Simulation summary

crystal & space group & case & method & remark & result & lab value \\
\hline
A-type Y$_{2}$O$_{3}$ & - & pressurized to 10 GPa & SevenNet-0 (machine-learned potential) & - & volume per atom 13.0 Å³ per atom & Y2O3 (Ia-3) at ambient pressure: volume = 14.87 Å³/atom (diffraction) \\
CuAu-ordered AgInSe$_{2}$ & - & +3% biaxial (110) strain at constant perpendicular cell length & LDA & - & lowest Γ-point phonon frequency excluding acoustic modes (imaginary reported as negative) 42.51 cm^-1 & - \\
tetragonal NaReO$_{4}$ & No. 88 & using the AgReO$_{4}$ cell parameters & PBEsol & - & CBM effective mass 2.95 m_e & - \\
orthorhombic ordered TiSi$_{0.5}$Ge$_{0.5}$ & No. 47 & uniaxially strained by -1% along [001] & PBEsol & - & DOS within ~0.2 eV of E$_{F}$ 0.588 states/eV per atom; E$_{strain}$ 0.382 meV/atom; uniaxial stress σ (positive in tension) -0.631 GPa & - \\
Mn3NiN & P-4m2 & - & PBEsol & - & magnetization M 0.00 Bohr magnetons per atom & - \\
orthorhombic ordered AlP$_{0.5}$As$_{0.25}$Sb$_{0.25}$ & No. 25 & -3% biaxial (010) strain at constant perpendicular cell length & PBEsol & doubtful: the gap is so narrow that the bands may be crossed or inverted & calculated minimum direct energy gap 0.225 eV & - \\
monoclinic RuNiSi$_{2}$ & No. 4 & - & r2SCAN & - & volume per atom 12.0 Å³ per atom & - \\
B2 MgAg & Pm-3m & - & r2SCAN & - & volume per atom 18.0 Å³ per atom & volume = 17.64 Å³/atom (diffraction) \\